crystal  space group  experiment  functional  result
Ba2SrNb2O8  R-3m  -  r2SCAN  magnetization M 0.00 μ_B/atom
LaMgPTe  #186  -  r2SCAN  magnetization M 0.00 μ_B/atom
lithium nickel oxide  #12  -  r2SCAN  mass loss as O$_{2}$ in the first decomposition step 4.1 %
lithium copper oxide (LiCuO$_{2}$)  #12  -  HSE06  computed band gap 2.32 eV
cubic perovskite lithium barium fluoride  -  optical gap = 10.08 eV (single crystal, VUV absorption edge)  r²SCAN0  computed band gap 10.00 eV
PON  Cc  -  r2SCAN  computed band gap 5.72 eV
KZn3Sb2As  P4/nmm  -  r²SCAN+rVV10  density 5.39 g cm⁻³; atomisation energy per atom 2.34 eV atom⁻¹; N(E$_{F}$) 0.221 per eV per atom
HfFe$_{8}$Al$_{4}$ intermetallic  #139  -  r2SCAN  density 6.96 g cm⁻³; decomposition energy ΔE$_{d}$ (compound minus competing phases) 84 meV per atom; atomisation energy per atom 4.64 eV atom⁻¹; N(E$_{F}$) 0.66 per eV per atom
sodium ferrate  #63  -  r²SCAN+U  highest magnetic moment on any atom 1.40 Bohr magnetons; saturation magnetization 0.00 T; energy change from FM to the most stable non-FM ordering -3 meV per magnetic atom
rubidium lithium beryllium fluoride (Rb$_{3}$LiBe$_{2}$F$_{8}$)  #164  -  r2SCAN  magnetization M 0.00 μ_B/atom
Ca2Ir2Si  Immm  -  r2SCAN  bulk modulus B$_{0}$ 105 GPa
KMoSn$_{3}$ intermetallic  #221  -  r2SCAN  magnetization M 0.00 μ_B/atom